Computed values

PtPd intermetallic [R$\bar{3}$m], on the lattice of FePd by PBE → density of states within about 0.2 eV of the Fermi level 1.629 states/eV per atom, mean Fermi velocity 3.858 10⁵ m/s
MgCd$_{5}$S$_{6}$ (magnesium cadmium sulfide) [P3m1], on the lattice of MgCd5Se6 by revPBE → calculated band gap 1.03 eV
zircon-type ScPO4 [I41/amd], +1.5% uniaxial strain along [110] by PBEsol → energy relative to the unstrained cell 0.658 meV/atom, uniaxial stress, positive in tension 1.672 GPa
CoPt3Ge4 [Pm], -1.6% biaxial strain in the (010) plane by PBE → density of states within about 0.2 eV of the Fermi level 0.358 states/eV per atom, energy relative to the unstrained cell 4.946 meV/atom, mean in-plane stress, positive in tension -3.081 GPa
Nb3MoCrN5 [P3m1] by LDA → calculated band gap 0.00 eV
Re$_{2}$HgGa intermetallic [P4/mmm] by PBEsol → volume 15.7 Å³/atom
LaAgZnAs$_{2}$ (lanthanum silver zinc arsenide) [P3m1], +1.8% shear strain between [1-100] and [0001] by PBEsol → mean distance to the nearest neighbour 2.663 Å, shortest distance from As to its first shell of neighbours 2.576 Å, longest distance from As to its first shell of neighbours 2.671 Å
2H-carborundum [P6$_{3}$mc], -2.25% uniaxial strain along [11-20] by Tersoff (force field) → volume 10.2 Å³/atom; vs lab value: unstrained SiC (P63mc): volume = 10.34 Å³/atom (diffraction)
Lu$_{2}$CrN$_{2}$O$_{2}$ [P$\bar{6}$m2], at 3 GPa by MS2 → net magnetic moment 0.23 μB/atom
indium monoiodide [Cmcm] by r2SCAN → longest distance from I to its first shell of neighbours 3.474 Å
BiInO$_{2}$Se [I4mm] by SevenNet-0 (machine-learned potential) (remark: without LO-TO splitting) → highest zone-center phonon frequency 484 cm-1
Ag$_{2}$AlSn intermetallic [P$\bar{6}$m2] by LDA (remark: doubtful) → density of states within about 0.2 eV of the Fermi level 0.293 states/eV per atom
MgAuF$_{3}$ (magnesium gold fluoride) [Pm$\bar{3}$m] by PBEsol → density of states within about 0.2 eV of the Fermi level 0.710 states/eV per atom
MgZnO$_{2}$ (magnesium zinc oxide) [R$\bar{3}$m], +0.75% biaxial strain in the (0001) plane by PET-OMat-S (machine-learned potential) → energy relative to the unstrained cell 1.149 meV/atom, mean in-plane stress, positive in tension 2.446 GPa
tin(II) oxide [Pmn2$_{1}$], +2.4% biaxial strain in the (010) plane, other dimensions held by rVV10 (remark: without LO-TO splitting) → highest zone-center phonon frequency 472 cm-1
LaYNb$_{2}$O$_{8}$ (lanthanum yttrium niobium oxide) [I$\bar{4}$] by AM05 → formation energy -3.28 eV/atom
Nb2CSi [R-3m], at 15 GPa by optB86b-vdW → calculated band gap 0.00 eV
Ba$_{4}$BiSb (barium bismuth antimonide) [I4mm], -3% biaxial strain in the (001) plane by PBEsol → volume 40.0 Å³/atom
Cs$_{4}$CdMn$_{3}$F$_{12}$ (cesium cadmium manganese fluoride) [R$\bar{3}$m] by PBE+U → net magnetic moment 0.25 μB/atom
SiGe [R$\bar{3}$m] by PBEsol (remark: without LO-TO splitting) → highest zone-center phonon frequency 467 cm-1; vs lab value: Si0.5Ge0.5 (diamond-type random alloy, Fd-3m): highest zone-centre phonon = 490 cm⁻¹ (film, 300 K, Raman scattering)
CsVMo$_{2}$O$_{8}$ (cesium vanadium molybdenum oxide) [P$\bar{3}$m1] by r2SCAN → volume 18.8 Å³/atom; vs lab value: volume = 18.45 Å³/atom (diffraction)
BaZrO2F2 [R3m] by SevenNet-0 (machine-learned potential) (remark: without LO-TO splitting) → highest zone-center phonon frequency 687 cm-1
Ga$_{2}$SeS [P6$_{3}$mc], -0.75% biaxial strain in the (0001) plane by PBE+D3(BJ) → strain normal to the (0001) plane 0.402 %
CoNiIn intermetallic [P3m1], +3% biaxial strain in the (0001) plane by PBEsol → calculated band gap 0.00 eV